TlAg2MoBr8 (P-1, #2) by r2SCAN+U+rVV10 → 6s-projected electron count per Tl site in the occupied bands 1.2, barycentre of the filled part of the Tl 6s band referenced to the valence band edge Ev -6.66 eV, 6p-projected electron count per Tl site in the occupied bands 1.4, 4d-projected electron count per Ag site in the occupied bands 9.9, barycentre of the filled part of the Ag 4d band referenced to the valence band edge Ev -2.18 eV, 4d-projected electron count per Mo site in the occupied bands 4.6
Zr2Ir5Sn (Pbam, #55) by r2SCAN meta-GGA → average QTAIM atomic volume of Zr 11.4 Å3, average QTAIM atomic volume of Ir 18.4 Å3, average QTAIM atomic volume of Sn 15.3 Å3
SrGa4S7 (Pmn21, #31) by r2SCAN meta-GGA → 4s-projected electron count per Ga site in the occupied bands 0.9, barycentre of the filled part of the Ga 4s band referenced to the valence band edge Ev -7.25 eV, 4p-projected electron count per Ga site in the occupied bands 1.7, 3p-projected electron count per S site in the occupied bands 4.7, barycentre of the filled part of the S 3p band referenced to the valence band edge Ev -2.00 eV
V12PtAl3 (Pmmm, #47) by r2SCAN meta-GGA → density of states at the Fermi energy including spin-orbit interaction 1.10 per eV per atom, spin-orbit-corrected cohesive energy E_coh 4.74 eV/atom
BaZrO3 (Imma) by HSE06 hybrid DFT → computed E_gap 4.7 eV; vs experiment: BaZrO3 (Pm-3m): band gap = 5.1 eV (powder, UV-vis diffuse reflectance)
La8PtSn2 (C2/m) by r2SCAN meta-GGA → Re εr at 633 nm wavelength -4.3, ε2 at 633 nm 19
NdHo3S6 (P21/m, #11) by r2SCAN meta-GGA → average QTAIM atomic volume of Nd 18.8 Å3, average QTAIM atomic volume of Ho 15.2 Å3, average QTAIM atomic volume of S 28.3 Å3
C15H10ClNO (P-1, #2) by r2SCAN+rVV10 shifted to the HSE06 gap → refractive index extrapolated to infinite wavelength 1.88, ε_inf 3.52, refractive index at a wavelength of 589 nm 1.95, Δn(λ → ∞) 0.557, birefringence Δn at 589 nm 0.655, νd 16
Au3Bi2Sb (Cmcm, #63) by HSE06 hybrid DFT → bandgap calculated with spin–orbit coupling (SOC) 0.00 eV
MoCrP (P-62m) by r2SCAN meta-GGA → average partial charge on molybdenum by Bader partitioning 0.65 e, average partial charge on chromium by Bader partitioning 0.68 e, average partial charge on phosphorus by Bader partitioning -1.33 e
Rb3Na2HgF9 (P-3m1) by r2SCAN meta-GGA → shortest Hg–F bond length 2.10 Å, shortest Na–F bond length 2.17 Å, shortest Rb–F bond length 2.81 Å
RbLaCdTe3 (Cmcm, #63) by r2SCAN+rVV10 → energy above the convex hull 0.0 meV atom⁻¹, cohesive energy of the solid 3.66 eV/atom, mass density 5.32 g/cc, formation energy with SOC -1.334 eV/atom
CaLa4Bi5 (Immm, #71) by r2SCAN+rVV10 → density of electronic states at εF 0.45 per eV per atom
AgNiF5 (C2/c, #15) by r2SCAN+U → Ag-site Vzz -21.4 ×10²¹ V/m², asymmetry parameter of the electric field gradient at Ag 0.17, Ni-site Vzz -4.41 ×10²¹ V/m², asymmetry parameter of the electric field gradient at Ni 0.19, magnitude of the Ni quadrupole coupling constant 17.3 MHz, position of the highest-frequency peak in the nickel NQR spectrum 8.70 MHz
La2Pd3Ge4Si (P-4m2) by r2SCAN meta-GGA → plasma frequency 3.92 eV, root mean square (RMS) electron velocity on the Fermi surface 5.43 ×10⁵ m/s, ρλ 18.7 ×10⁻¹⁶ Ω m², minimum plasma energy ħω_p 2.52 eV, highest plasma frequency ωp in any direction 4.45 eV, ρλ along the most favorable axis 15.1 ×10⁻¹⁶ Ω m²
C34H28N6O2 (P-1, #2) by r2SCAN+rVV10 → electron m* at 8° relative to the a axis 3.0 m_0, conduction-band effective mass at 10° from [01−1] 7.7 m_0, conduction-band effective mass at 15° from [011] 24 m_0
Y2Ni2Al (C2/c, #15) by r2SCAN meta-GGA → absorptive part of the interband relative permittivity at 0.5 eV 77, absorptive part of the interband relative permittivity at 0.75 eV 57, absorptive part of the interband relative permittivity at 1 eV 42, absorptive part of the interband relative permittivity at 1.25 eV 31, absorptive part of the interband relative permittivity at 1.5 eV 25, absorptive part of the interband relative permittivity at 2 eV 17
HfFePt2 (I4/mmm, #139) by r2SCAN meta-GGA → density of states at the Fermi energy including spin-orbit interaction 0.43 per eV per atom, spin-orbit-corrected cohesive energy E_coh 6.05 eV/atom
Cs6Au2H3Cl (C2/m, #12) by r2SCAN+rVV10 → splitting of the top two valence bands 1.25 eV
Ti3FeC (Cmcm) by r2SCAN meta-GGA → density of electronic states at εF 0.62 per eV per atom
Hf3Zr2Bi2 (C2/m) by r2SCAN meta-GGA → Re εr at 633 nm wavelength 4.6, ε2 at 633 nm 19
ScAgIn (P63/mmc, #194) by r2SCAN meta-GGA → volume-normalized absorption cross section of a small nanosphere in water (400–700 nm) 21 μm²/μm³, volume-normalized absorption cross section of a small nanosphere in water (700–1350 nm) 4.8 μm²/μm³
Sr2Cu2GaAlO7 (Ima2, #46) by r2SCAN+U → formation energy from the elements -2.3 eV/atom
ZnMn3O7·3H2O (R-3, #148) by r2SCAN+U+rVV10 → shortest O–H bond length 0.98 Å, shortest Mn–O bond length 1.86 Å, shortest Zn–O bond length 2.06 Å